Simulation summary

formula	symmetry	case	functional	remark	result	experiment
silver phosphide AgP$_{2}$	P2$_{1}$/c	neutral hydrogen interstitial, pure-element reservoirs, 24-atom supercell	PET-OMat-S (machine-learned potential)	-	formation energy E$_{f}$ 1.06 eV	-
In2GaSb3	P3m1	(11-20) surface, 6.8 Å film	PBEsol	-	EA 4.54 eV	-
intermetallic NiFe	-	film with its surfaces parallel to the (101) planes, ~8 Å thick, outermost Fe replaced by Pt	PBEsol	-	total magnetic moment per atom 1.10 μB/atom	-
aluminum oxide Al$_{2}$O$_{3}$	R3m	(11-20) facet, slab thickness = 9.0 Å	PBE+D3	-	EA 3.32 eV	Al2O3 (amorphous): electron affinity = 3 eV
calcium magnesium telluride CaMgTe$_{2}$	P3m1	neutral missing calcium atom, biaxially strained by +1.2% in the (0001) plane, cell of 36 atoms	PBEsol	-	average outward breathing displacement of the defect's nearest neighbours -0.435 Å; maximum host-atom displacement 0.999 Å	-
titanium niobium indium carbide TiNbInC	P-6m2	-	r2SCAN	doubtful: it includes the strain energy of another functional's geometry	formation energy -0.71 eV/atom	-
zirconium tantalum iridium silicide ZrTaIr$_{2}$Si$_{2}$	Pmn2$_{1}$	-	MACE-MPA-0 (machine-learned potential)	-	VRH shear modulus G 112.5 GPa; Young's modulus (Voigt–Reuss–Hill average) 291.6 GPa; ν (Hill average) 0.295; speed of sound (longitudinal, polycrystalline) 5.526 km s⁻¹; transverse elastic wave velocity in the polycrystal 2.977 km s⁻¹; θ$_{D}$^el 396.5 K	-
HfZr4O10	I4/m	(100) surface, 8.0 Å film	PBE	-	theoretical E$_{g}$^dir 0.739 eV	-
NaNbO3	R3c	(11-20) surface, 11.0 Å film	MACE-MPA-0 (machine-learned potential)	-	surface formation energy 0.82 J/m²	-
AgSn2	I4/mmm	(110) surface, 11.4 Å film	PBEsol	-	theoretical VBM–CBM gap 0.00 eV	-
WNbSe$_{2}$Te$_{2}$	P-6m2	-	r2SCAN+D3(BJ)	-	formation energy -0.49 eV/atom	-
zirconium molybdenum nitride ZrMoN$_{2}$	P-6m2	carbon at the nitrogen position, 1 out of 18	PBEsol	-	substitutional energy 0.91 eV	-
lead hafnium nitride Pb$_{3}$Hf$_{3}$N$_{8}$	Imm2	sulfur at the nitrogen position (site 4 of 4), 1 out of 16	PBE	-	unit-cell parameter a 6.688 Å; b 6.674 Å; c-axis lattice parameter 9.692 Å; average of the 4 shortest interatomic distances from the doping site 2.653 Å; ΔV$_{atom}$/V$_{atom}$ 4.701 %	-
HfSTe	P3m1	2D form, 3-layer-thick film	PBE+D3(BJ)	doubtful	WF 4.63 eV	-
silver lithium chloride AgLiCl$_{2}$	R-3m	(10-10) facet, slab thickness = 6.4 Å	PBEsol	-	ionisation energy 5.92 eV	-
PdS2	Pbca	-	PET-OMAD-S (machine-learned potential)	-	formation energy -0.34 eV/atom	formation enthalpy = -78 kJ/mol (give or take 0.044, at 298 K)
Ta4InTe4Se4	F-43m	-	PBEsol	-	near-Fermi-level density of states (DOS, window half-width ≈ 0.4 eV) 0.595 states/eV per atom	-
titanium sulfide TiS$_{3}$	P2$_{1}$/m	-	optB88-vdW	-	volume 18.9 Å^3/atom	volume = 18.12 Å³/atom (293 K, diffraction)
ordered NiGe$_{0.5}$Si$_{0.5}$	Pmc2$_{1}$	-	PBE	-	formation energy -0.37 eV/atom	-
MoW$_{2}$Ge$_{2}$Si$_{4}$	Fmm2	neutral missing silicon atom (next to 2 Ge, 3 Mo, 3 Si and 2 W), 27-atom simulation cell	r2SCAN	-	average outward breathing displacement of the defect's nearest neighbours 0.007 Å; maximum host-atom displacement 0.127 Å	-
calcium magnesium oxide CaMgO$_{4}$	P2$_{1}$/c	(001) facet, slab thickness = 5.2 Å	LDA	doubtful: it includes the strain energy of another functional's geometry	surface formation energy 0.87 J/m²	-
AlMoB MAB phase (001)	Cmcm	slab thickness = 10.8 Å	PBEsol	-	nearest-neighbor distance averaged over all atoms 2.142 Å; film thickness measured between the outermost atomic centers 9.543 Å; minimum atomic pair distance r$_{min}$ 1.747 Å	-
Al2Ga4Se3S3	-	sheet	LDA	doubtful: it includes the strain energy of another functional's geometry	alloy formation energy referenced to the corresponding Ga$_{2}$SeS and Al$_{2}$SeS sheets -0.153 meV/atom	-
tetragonal TiPbO$_{3}$	P4mm	bismuth at the lead position, 1 out of 6	PBE	doubtful	net spin magnetisation per cell 0.000 μB; max. atomic spin moment m$_{s}$ 0.000 μB	-